DFT results

Calculations on BiFeB$_2$O$_6$ (R$\bar{3}$, rhombohedral) with PBEsol+SOC (remark: not the ground state) yield a calculated E$_{gap}$ of 0.31 eV.

Calculations on Y$_4$AsBiSb$_2$ (Cmmm, orthorhombic) (-1.2% biaxial strain in the (001) plane) with DFT (PBEsol) yield a softest optical mode frequency at q = 0 (negative if unstable) of 64.10 cm-1.

Experimentally, CaH2 (Pnma) has a volume of 12.23 Å³/atom (293 K, diffraction). With r2SCAN meta-GGA, we obtain for CaH$_2$ (P4$_2$/mnm, tetragonal) a cell volume per atom of 15.7 Å³/atom.

Calculations on SrPb$_2$Bi (P4/mmm, tetragonal) with vdW-DF3-opt1 yield an enthalpy of formation of -0.46 eV/atom.

Calculations on PbSnSSe (R3m) (+1.6% biaxial strain in the (0001) plane) with PBE0-1/3 (remark: doubtful: the cells may differ in a second way, such as a distortion that only some of them made, so their differences needn't come from the stated change) yield a calculated lowest direct band-gap energy E$_{dir}$ of 1.372 eV.

Calculations on Ag$_5$Si (P$\bar{6}$2m, hexagonal) with HSE06 hybrid DFT (remark: doubtful: it includes the strain energy of another functional's geometry) yield an enthalpy of formation of 0.15 eV/atom.

With r2SCAN meta-GGA, we obtain for MgNbRuNi (F-43m) a volumetric mass density of 7.878 g/cm^3, an average nearest-neighbor distance of 2.667 angstrom, a unit-cell parameter a of 6.158 angstrom and a mean distance between the ruthenium site and the 8 closest atoms of 2.667 angstrom.

With DFT (PBEsol), we obtain for B$_8$P$_3$As$_4$Sb (Pm, monoclinic) (remark: doubtful) a mean electronic dielectric constant ε$_∞$ of 10.00 and a polarization-averaged long-wavelength refractive index of 3.163.